Ca2ZnN2 in I4/mmm by PBE+D3(BJ) -> atomic volume 16 Å3/atom [expt.: volume = 16.26 Å³/atom (diffraction)]
ordered Ta0.375Nb0.625N in P3m1, trigonal, +3% (0001) biaxial strain by r2SCAN meta-GGA -> atomic volume 11 Å3/atom